CdZnSSe (space group Pmm2), +0.8% uniaxial strain along [001] by Stillinger-Weber (force field) => volume 23.8 Å³/atom
ordered W0.75Mo0.25O3 (space group Pmm2, no. 25), +0.75% isotropic strain within the (100) plane by MACE-MPA-0 (machine-learned potential) => volume 14.6 Å³/atom
TiCrN2 (space group P-3m1, no. 164) by DFT-PBEsol => volume 8.9 Å³/atom
Si (space group C2/m), at 10 GPa by PET-MAD-S 1.6 (machine-learned potential) (remark: doubtful) => volume 14.5 Å³/atom; vs measured: Si (Fd-3m) at ambient pressure: volume = 20.02 Å³/atom (298 K, diffraction)
Cd4SSeTe2 (space group P3m1) by WC => volume 30.2 Å³/atom
HfZr2O6 (space group Immm, no. 71) by DFT-PBEsol => mean electron mass 0.80 m_e
zirconium germanate (space group P-4m2, no. 115), pressure: 12 GPa by GLLB-SC (remark: doubtful) => hole mass (harmonic mean over directions) 2.479 m_e
ordered Ta0.5Nb0.5As0.5P0.5 (space group Pmm2, no. 25), uniaxially strained by -0.8% along [010] by PET-OMAD-S (machine-learned potential) => volume 16.3 Å³/atom
ordered Ga0.5Al0.5P0.5Sb0.5 (space group Pmm2, no. 25), -1% isotropic strain within the (010) plane by DFT (LDA) => theoretical band gap 0.31 eV
nickel monosilicide (space group Pmmn, no. 59), uniaxially strained by -0.75% along [100] by DFT (LDA) => density of states within about 0.2 eV of the Fermi level 0.262 states/eV per atom, mean Fermi velocity 5.961 10⁵ m/s, energy relative to the unstrained cell 0.181 meV/atom, uniaxial stress, positive in tension -0.735 GPa
ordered In0.25Sc0.75N (space group P-6m2, no. 187), shear strain of +1.5% between the [11-20] and [0001] directions by HSE06+D3(BJ)-ATM => theoretical smallest direct gap 2.181 eV
NbMoS3Se, two-dimensional crystal by r²SCAN+rVV10 => theoretical band gap 0.00 eV
ZrSnS3Te (space group P3m1, no. 156), -1% isotropic strain within the (0001) plane by DFT (LDA) => density of states within about 0.4 eV of the Fermi level 0.258 states/eV per atom, energy relative to the unstrained cell 1.664 meV/atom, mean in-plane stress, positive in tension -1.090 GPa
Ba3ZrTi2O9 (space group P4/mmm) by DFT-PBEsol => energy of formation -3.24 eV/atom
ScAlO3 (space group R3c), +2.4% uniaxial strain along [11-20] by DFT-PBE => lattice constant a 5.108 Å, lattice constant c 13.26 Å, density 3.925 g/cm³, mean distance to the nearest neighbour 1.932 Å, shortest distance from Al to its first shell of neighbours 1.886 Å, longest distance from Al to its first shell of neighbours 2.022 Å; vs measured: unstrained ScAlO3 (perovskite, Pnma): density = 4.28 g/cm³
tungsten triselenide (space group Pm-3m, no. 221) by DFT-PBEsol => bulk modulus 84 GPa
RbCrNb2O7 (space group Pmc2_1, no. 26) by DFT-r2SCAN => net moment 0.27 μB/atom
ordered Hf0.25Ti0.75Si (space group Pm, no. 6), Pm chemical order, 30% hetero-pairs by r²SCAN+rVV10 (remark: doubtful: it includes the strain energy of another functional's geometry) => energy of formation -0.82 eV/atom
Li3N (space group P6/mmm), +2% biaxial strain in the (0001) plane by DFT-PBEsol => energy relative to the unstrained cell 3.943 meV/atom, mean in-plane stress, positive in tension 2.845 GPa
MgZnO2 (space group P3m1), +1.5% biaxial strain in the (0001) plane by HSE06@PBE => theoretical smallest direct gap 3.571 eV; vs measured: MgZnO2 (alloy, P63mc): band gap = 4.5 eV (film)
ZnSiCl6, sheet by DFT-r2SCAN => hole mass (harmonic mean over directions) 1.874 m_e
TaNb2VO10 (space group Pm, no. 6) by DFT-PBEsol => hole mass (harmonic mean over directions) 2.280 m_e
Tl5Ga3 (space group C2/m, no. 12) by DFT-PBE (remark: doubtful: it includes the strain energy of another functional's geometry) => energy of formation 0.15 eV/atom
Zr3O (space group R-3c, no. 167) by SevenNet-0 (machine-learned potential) => volume 18.3 Å³/atom; vs measured: volume = 17.83 Å³/atom (diffraction)
ordered Sn0.125Si0.375Ge0.5 (space group P-43m, no. 215), +1% isotropic strain within the (001) plane by HSE06@PBE => theoretical band gap 0.63 eV
antiperovskite ZnCo3C, AFM, alternating (111) planes by DFT-PBEsol (remark: doubtful) => density of states within about 0.4 eV of the Fermi level 0.972 states/eV per atom
Ti (space group Im-3m) by MACE-MPA-0 (machine-learned potential) (remark: doubtful: the cell is unstable against strain in DFT) => elastic constant C11 71.17 GPa, elastic constant C12 94.94 GPa, elastic constant C44 31.87 GPa
Hf5C2N3 (space group R-3m, no. 166), -4.5% isotropic strain within the (0001) plane by DFT-PBEsol => density of states within about 0.2 eV of the Fermi level 0.229 states/eV per atom
ordered Y2Hf0.5Zr0.5O5 (space group Amm2, no. 38) by DFT-PBE => energy of formation -3.58 eV/atom
ZrGe2SiO8 (space group Cmmm, no. 65), +1.6% isotropic strain within the (001) plane by DFT-PBE => volume 10.4 Å³/atom
Li6CoCl8 (space group Fm-3m, no. 225), -0.8% isotropic strain within the (111) plane by DFT (LDA) => volume 16.1 Å³/atom; vs measured: unstrained Li6CoCl8 (Fm-3m): volume = 17.99 Å³/atom (diffraction)
LiPd2Sb (space group Fm-3m, no. 225) by DFT-r2SCAN => theoretical band gap 0.00 eV